| Compound | Symmetry | Case | Functional | Remark | Calculated energy band gap [eV] | experiment |
|---|---|---|---|---|---|---|
| TiSeTe | P63mc | on the lattice of ZrSeTe | HSE06+D3(BJ) | doubtful: the gap is so narrow that the bands may be crossed or inverted | 0.13 | - |
| tetragonal Sb2Se | P4/nmm, no. 129 | - | rVV10 | - | 0.00 | - |
| tetragonal Ag2BaSi2 | I4/mmm, no. 139 | -2% (110) biaxial strain | HSE06 hybrid DFT | - | 0.00 | - |
| LiBa2AgAs2 | P-6m2 | - | PBE0-1/3 | - | 2.16 | - |
| Y6Al2CrN3 | C2/m | - | HSE06 hybrid DFT | not the ground state | 0.00 | - |
| tetragonal Ga2MgTe4 | P-42m, no. 111 | - | HSE06 hybrid DFT | - | 1.46 | - |
| orthorhombic Cd3S2Se | Immm, no. 71 | under an applied pressure of 0.5 GPa | DFT (PBEsol) | - | 0.00 | - |
| KSrCO3F | P-6m2 | - | HSE06@PBE | - | 5.95 | optical gap = 6.36 eV (single crystal, UV transmission cut-off wavelength) |
| triclinic SSe | P1, no. 1 | +3% (010) biaxial strain | HSEsol | - | 2.32 | - |
| orthorhombic GaTaV | Imma, no. 74 | - | HSE12s | - | 0.00 | - |
| orthorhombic ClO2Rb | Cmcm, no. 63 | - | HSE06 hybrid DFT | - | 4.18 | - |
| InAl2N3 | I-4m2 | -0.5% biaxial strain in the (001) plane | revPBE0 | - | 3.68 | - |
| AgInTe2 | I-42d | +2.25% uniaxial strain along [110] | HSE06 hybrid DFT | - | 0.95 | unstrained AgInTe2 (I-42d): band gap = 1.0 eV (bulk) |
| tetragonal Al4Pt | I4/mmm, no. 139 | - | HSE06 hybrid DFT | - | 0.00 | - |
| tetragonal MoNbTaW | I4/mmm, no. 139 | -1.5% (001) biaxial strain | r2SCAN+SOC | - | 0.00 | - |
| cubic GePtSn | F-43m, no. 216 | - | HISS | - | 0.00 | - |
| orthorhombic InS3Y | Cmc21, no. 36 | same cell size and shape as ScInS3 | DD-r2SCANH | - | 3.27 | - |
| Ca2InO3F | P4/nmm | - | HSE06 hybrid DFT | - | 3.62 | - |
| CrVO4-type GaO4P | Cmcm, no. 63 | - | HSE06 hybrid DFT | - | 5.32 | GaO4P (P3121): band gap = 7.1 eV |
| BeS | P42/mnm | +4.5% biaxial strain in the (001) plane, other dimensions held | mBJ | - | 4.79 | unstrained BeS (F-43m): band gap = 5.5 eV |
| tetragonal Fe2IrZn | P4/mmm, no. 123 | - | HSE06 hybrid DFT | - | 0.00 | - |
| InSbO3 | R3m | at 1.5 GPa | DD-PBE0 | - | 5.04 | - |
| Mo2P3 | P-6m2 | +2.25% biaxial strain in the (0001) plane | HISS | - | 0.00 | - |
| geikielite (MgO3Ti) | - | (11-20) biaxial strain, ε_∥ = +3%, ε_⊥ = 0 | HSE06 hybrid DFT | - | 5.11 | unstrained MgO3Ti (geikielite, R-3): band gap = 3.7 eV |